Calculated properties

1. In2 S3 Sn1 Te2 in P1, No. 1: GGA-PBEsol (remark: doubtful) average high-frequency dielectric constant 7.439, isotropically averaged refractive index n(λ → ∞) 2.728
2. Lu1 Mg1 N1 O1 in P4/mmm, No. 123: GGA-PBEsol (remark: doubtful: two programs disagree under PBEsol) average high-frequency dielectric constant 7.530, isotropically averaged refractive index n(λ → ∞) 2.744
3. S1 Se2 Te1 Zn4 in I-42m, No. 121: Stillinger-Weber (force field) (remark: without LO-TO splitting) highest-frequency Γ mode without LO–TO splitting 419 cm^-1
4. CsK2I3 in P-3m1: WC lowest zone-centre optic mode frequency (negative when imaginary) 36.48 cm^-1
5. Ga2 In4 P3 Sb3 in Pmm2, No. 25: PET-MAD-S 1.6 (machine-learned potential) formation enthalpy -0.27 eV/atom
6. magnesium germanium nitride in R3m, No. 160, (10-10)-plane biaxial strain: +3%: HSE06 theoretical lowest direct bandgap 1.156 eV [expt.: MgGeN2 (Pna21): band gap 4.28 eV (film, optical transmittance)]
7. P3 Y2 Zr1 in I4/mmm, No. 139: r²SCAN theoretical density 4.725 g/cc, average nearest-neighbor distance 2.717 angstrom, length of lattice vector a 3.919 angstrom, c lattice constant 16.57 angstrom, avg. NN distance at the P site (6 neighbors) 2.768 angstrom
8. GaAl2PSb2 in P3m1: PET-OMAD-S (machine-learned potential) Voigt–Reuss–Hill shear modulus 28.63 GPa, VRH Young's modulus 73.39 GPa, elastic stiffness coefficient c11 95.68 GPa, elastic stiffness coefficient c12 35.38 GPa, elastic stiffness coefficient c13 32.01 GPa, elastic stiffness coefficient c33 114.7 GPa
9. Bi1 Mn2 in P4/nmm, No. 129: PET-OMat-S (machine-learned potential) (remark: not the ground state) bulk modulus B 54 GPa
10. scandium aluminate in Pmc2_1, No. 26, same cell size and shape as YAlO3: GW (G0W0@HSE06) theoretical electronic band gap 6.22 eV
11. Cd1 Mg2 O4 Zn1 in Cm, No. 8, (001)-plane biaxial strain: +1%: GGA-PBEsol static dielectric constant 8.4
12. Ge1 Ta1 in P2_13, No. 198: vdW-DF-cx electronic density of states near the Fermi level (within about 0.2 eV) 0.325 states/eV per atom
13. Bi1 O5 Sb1 Si1 in Cm, No. 8: GGA-PBEsol theoretical density 6.678 g/cc, average nearest-neighbor distance 1.860 angstrom, length of lattice vector a 5.398 angstrom, b-axis lattice constant 15.17 angstrom, c lattice constant 5.331 angstrom, lattice angle β of the conventional cell 91.08 °
14. orthorhombic ruthenium diboride: MS-B86bl mean atomic volume 9.0 Å³/atom [expt.: volume 8.97 Å³/atom (diffraction)]
15. Bi2 S3 Sb1 Sc6 in C2/m, No. 12, +0.8% uniaxial strain parallel to [010]: HSE06 electronic density of states near the Fermi level (within about 0.4 eV) 0.380 states/eV per atom, elastic strain energy 0.467 meV per atom, uniaxial stress σ (positive in tension) 0.867 GPa
16. As8 B2 Ga5 In1 in R3m, No. 160: r2SCAN+SOC mean atomic volume 21.2 Å³/atom